{"formula": "orthorhombic RbNbO3 (rubidium niobate)", "sg": "No. 74", "xc": "DFT (r2SCAN)", "theoretical smallest valence-to-conduction band separation at the same k-point [eV]": 4.84}
{"formula": "orthorhombic ScLuCaO4", "sg": "No. 26", "xc": "hybrid DFT (HSE06)", "theoretical smallest valence-to-conduction band separation at the same k-point [eV]": 5.33}
{"formula": "rhombohedral YTlSe2", "sg": "No. 166", "xc": "HSEsol", "theoretical smallest valence-to-conduction band separation at the same k-point [eV]": 2.46, "density ρ [g/cm3]": 6.69, "E_hull (compound itself excluded from the hull) [meV/atom]": -46, "experiment": "YTlSe2 (monoclinic): density 6.34 g/cm³ (X-ray)"}
{"formula": "TlNO2", "sg": "Amm2", "xc": "r2SCAN+rVV10", "theoretical smallest valence-to-conduction band separation at the same k-point [eV]": 2.05}
{"formula": "tetragonal HgCl (mercury monochloride)", "sg": "No. 139", "xc": "r2SCAN+D4", "theoretical smallest valence-to-conduction band separation at the same k-point [eV]": 3.44}
{"formula": "tetragonal Cd3Tl2Se4", "sg": "No. 134", "xc": "hybrid DFT (HSE06)", "theoretical smallest valence-to-conduction band separation at the same k-point [eV]": 2.06}
{"formula": "YP5", "sg": "P21/m", "xc": "hybrid DFT (HSE06)", "theoretical smallest valence-to-conduction band separation at the same k-point [eV]": 1.36}
{"formula": "rhombohedral Lu2PbSrO6", "sg": "No. 146", "xc": "hybrid DFT (HSE06)", "theoretical smallest valence-to-conduction band separation at the same k-point [eV]": 3.75}
{"formula": "tetragonal ZnMgBaSb2", "sg": "No. 119", "xc": "hybrid DFT (HSE06)", "theoretical smallest valence-to-conduction band separation at the same k-point [eV]": 0.89}
{"formula": "monoclinic Pd5Cl14", "sg": "No. 12", "xc": "hybrid DFT (HSE06)", "theoretical smallest valence-to-conduction band separation at the same k-point [eV]": 1.08}
{"formula": "perovskite TcCaO3", "xc": "hybrid DFT (HSE06)", "theoretical smallest valence-to-conduction band separation at the same k-point [eV]": 2.64, "density ρ [g/cm3]": 5.36}
{"formula": "orthorhombic Sr(OH)2 (strontium dihydroxide)", "sg": "No. 62", "xc": "hybrid DFT (HSE06)", "theoretical smallest valence-to-conduction band separation at the same k-point [eV]": 6.17}
{"formula": "LaBiBr6", "sg": "R3", "xc": "DFT (PBE)", "theoretical smallest valence-to-conduction band separation at the same k-point [eV]": 3.66}
{"formula": "O3-potassium chromium disulfide", "xc": "hybrid DFT (HSE06)", "theoretical smallest valence-to-conduction band separation at the same k-point [eV]": 2.90}
{"formula": "ZrIBr", "sg": "Pnma", "xc": "hybrid DFT (HSE06)", "theoretical smallest valence-to-conduction band separation at the same k-point [eV]": 0.93}
{"formula": "monoclinic TaSiCl8", "sg": "No. 12", "xc": "hybrid DFT (HSE06)", "theoretical smallest valence-to-conduction band separation at the same k-point [eV]": 2.21}
{"formula": "monoclinic Fe4YLa3O12", "sg": "No. 6", "xc": "r2SCAN+U", "theoretical smallest valence-to-conduction band separation at the same k-point [eV]": 2.68}
{"formula": "zinc aluminate spinel", "sg": "No. 227", "xc": "hybrid DFT (HSE06)", "theoretical smallest valence-to-conduction band separation at the same k-point [eV]": 5.99}
{"formula": "monoclinic BiNa3O4", "sg": "No. 13", "xc": "hybrid DFT (HSE06)", "theoretical smallest valence-to-conduction band separation at the same k-point [eV]": 2.72, "experiment": "band gap 2.61 eV (monoclinic, powder)"}
{"formula": "double perovskite OsCrSr2O6", "sg": "No. 148", "xc": "PBE+U", "theoretical smallest valence-to-conduction band separation at the same k-point [eV]": 1.52}
{"formula": "NaLi3TiO4", "sg": "P-43m", "xc": "r2SCANh", "theoretical smallest valence-to-conduction band separation at the same k-point [eV]": 6.55, "density ρ [g/cm3]": 2.16, "E_hull (compound itself excluded from the hull) [meV/atom]": 164}
{"formula": "AlOBr", "sg": "Pca21", "xc": "HSE06+D3", "theoretical smallest valence-to-conduction band separation at the same k-point [eV]": 4.46, "density ρ [g/cm3]": 3.47, "E_hull (compound itself excluded from the hull) [meV/atom]": 56}
{"formula": "trigonal Ca2SeBr2", "sg": "No. 164", "xc": "hybrid DFT (HSE06)", "theoretical smallest valence-to-conduction band separation at the same k-point [eV]": 4.90}
{"formula": "tetragonal TaLuSr2O6", "sg": "No. 87", "xc": "r2SCANh", "theoretical smallest valence-to-conduction band separation at the same k-point [eV]": 5.19, "density ρ [g/cm3]": 7.58}
{"formula": "2H-NbLiS2", "xc": "DFT (PBE)", "theoretical smallest valence-to-conduction band separation at the same k-point [eV]": 1.56}
{"formula": "tetragonal RuLiF4", "sg": "No. 109", "xc": "hybrid DFT (HSE06)", "theoretical smallest valence-to-conduction band separation at the same k-point [eV]": 2.67}
{"formula": "K3Au3Bi2", "sg": "P-3m1", "xc": "hybrid DFT (HSE06)", "theoretical smallest valence-to-conduction band separation at the same k-point [eV]": 2.08}
{"formula": "trigonal KAl(SO4)2 (anhydrous potassium alum)", "sg": "No. 164", "xc": "hybrid DFT (HSE06)", "theoretical smallest valence-to-conduction band separation at the same k-point [eV]": 7.68, "density ρ [g/cm3]": 2.54, "E_hull (compound itself excluded from the hull) [meV/atom]": 28, "experiment": "KAl(SO4)2 (P321): density 2.75 g/cm³"}
{"formula": "CsAg3Tl2P2", "sg": "R-3m", "xc": "hybrid DFT (HSE06)", "theoretical smallest valence-to-conduction band separation at the same k-point [eV]": 1.44}
{"formula": "rhombohedral Li3AlF6 (lithium aluminum hexafluoride)", "sg": "No. 146", "xc": "hybrid DFT (HSE06)", "theoretical smallest valence-to-conduction band separation at the same k-point [eV]": 10.86, "density ρ [g/cm3]": 2.87, "E_hull (compound itself excluded from the hull) [meV/atom]": 10}
{"formula": "Ag3AuO2", "sg": "C2/m", "xc": "hybrid DFT (HSE06)", "theoretical smallest valence-to-conduction band separation at the same k-point [eV]": 1.63}
{"formula": "tetragonal Fe2CuNaS4", "sg": "No. 121", "xc": "DFT (r2SCAN)", "theoretical smallest valence-to-conduction band separation at the same k-point [eV]": 0.99}